HSE06 predicts that a 2D form of ZrSnTe₄ has a calculated bandgap of 0.0 eV.
HSE06@PBE gives Sn₂InTaO₆ in P4/mmm, tetragonal (at the lattice parameters of Pb₂InTaO₆) a calculated bandgap of 2.7 eV.
rVV10 gives ordered Hg₀.₅Zn₀.₅SnS₂ in P4/nmm, tetragonal a calculated bandgap of 0.0 eV.
PBE gives AuAsS in Pnma, orthorhombic a calculated bandgap of 0.0 eV.
PW91 gives Sc3AlN4 in R-3m (-0.75% biaxial strain in the (10-10) plane) a calculated bandgap of 0.2 eV.
PBEsol predicts that PbSb2O6 in R3 has a calculated bandgap of 1.0 eV. Measurements on PbSb2O6 (P-31m) find a band gap of 3.54 eV (powder, UV-vis diffuse reflectance).
r2SCAN predicts that Ti2SiGe in Pmma (+1% biaxial strain in the (010) plane) has a calculated bandgap of 0.0 eV.
PBEsol gives a sheet of GeBi2Te4 (+2% uniaxial strain along a shortest lattice vector) a calculated bandgap of 0.8 eV.
HSE06@PBE predicts that SnSi₂Ge₃ in Imm2, orthorhombic (uniaxial strain ε = -1% along [010]) has a calculated bandgap of 0.8 eV.
PBE predicts that CsRbMg2Br6 in P-6m2 has a calculated bandgap of 3.9 eV.
rev-vdW-DF2 predicts that ScGe₂SbTe₅ in P3m1, trigonal has a calculated bandgap of 0.4 eV.
HSE06 predicts that wurtzite cadmium(II) selenide (+0.75% (0001) biaxial strain) has a calculated bandgap of 1.6 eV. When unstrained CdSe (wurtzite, P63mc) is measured, the band gap is 1.75 eV (298 K).
PBEsol predicts that CoNiGeS₄ in Cm, monoclinic (at the lattice parameters of CoNiSnS₄) has a calculated bandgap of 0.0 eV.
PBEsol predicts that Sr2HfGeO6 in Fm-3m (at 5 GPa) has a calculated bandgap of 4.8 eV.
LDA predicts that L10 FeNi (uniaxial strain ε = -2% along [110]) has a calculated bandgap of 0.0 eV.
r²SCAN+rVV10 gives Pt3GeSi in Cmcm (-3% biaxial strain in the (001) plane) a calculated bandgap of 0.0 eV.
PBEsol gives ordered In₀.₅GaAl₀.₅O₃ in R3, rhombohedral (46% unlike-species pairs, R3 ordering) a calculated bandgap of 2.7 eV.
PBE gives Mo₃Sn in P6₃/mmc, hexagonal a calculated bandgap of 0.0 eV.
LDA gives IrMn in P4/mmm, tetragonal a calculated bandgap of 0.0 eV.
HSE06@PBE gives chalcopyrite AIS a calculated bandgap of 1.4 eV. Experimentally, AgInS2 (I-42d) has a band gap of 1.9 eV (chalcopyrite, 298 K, low-temperature form).
GW (G0W0@PBE) gives w-BN in P63mc a calculated bandgap of 6.7 eV. Experimentally, BN (phase not stated) has a band gap of 6.4 eV (300 K, indirect).
PBEsol gives ordered CdS₀.₄Se₀.₄Te₀.₂ in I-4m2, tetragonal ((100) biaxial strain, ε∥ = +1.5%, ε⊥ = 0) a calculated bandgap of 0.3 eV.
r2SCAN predicts that Mn₂Fe₃Pd₇ in Fmmm, orthorhombic (at the lattice parameters of Mn₂Fe₃Ni₇) (remark: doubtful: it relaxed to a cell whose proportions differ from the given one's by over 8%) has a calculated bandgap of 0.0 eV.
rSCAN gives lead difluoride in P2₁2₁2₁, orthorhombic (under +6.75% shear between [100] and [010]) a calculated bandgap of 4.5 eV. In the lab, unstrained PbF2 (cubic, Fm-3m) shows a band gap of 5.0 eV.
PBE+D3(BJ) predicts that ordered Ga₀.₇₅Al₀.₂₅Sb in P3m1, trigonal has a calculated bandgap of 0.2 eV.
r2SCAN predicts that NaZnAs in P4/nmm (+2.25% biaxial strain in the (001) plane, other dimensions held) has a calculated bandgap of 0.7 eV.
HSE06+D3(BJ) gives lanthanum copper oxysulfide in P4/nmm, tetragonal a calculated bandgap of 2.9 eV. In experiments on it, the optical gap is 3.1 eV (reflectivity).
revPBE gives W₆ZnSiSe₆ in P-6, hexagonal (under 9 GPa) a calculated bandgap of 0.0 eV.
GW (G0W0@PBEsol) gives tin monocarbide in P6₃mc, hexagonal a calculated bandgap of 1.4 eV.
revTPSS predicts that ZrMoS₄ in P-6m2, hexagonal has a calculated bandgap of 0.0 eV.
HSEsol gives YGaN₂ in P3m1, trigonal (at the lattice parameters of ScGaN₂) a calculated bandgap of 2.5 eV.
GW (G0W0@LDA) predicts that ordered Cs₀.₅Li₁.₅S in P-3m1, trigonal (-1% (0001) biaxial strain) has a calculated bandgap of 4.4 eV.